Computed values

| Formula | Symmetry | Theory | Result | experiment |
|---|---|---|---|---|
| NiAs-type IrSn | P63/mmc | r2SCAN | average volume per atom 19 Å³/atom | volume 19.05 Å³/atom (diffraction) |
| SrBON | R3c | HSE06 | net spin moment 0.0 μB per atom | - |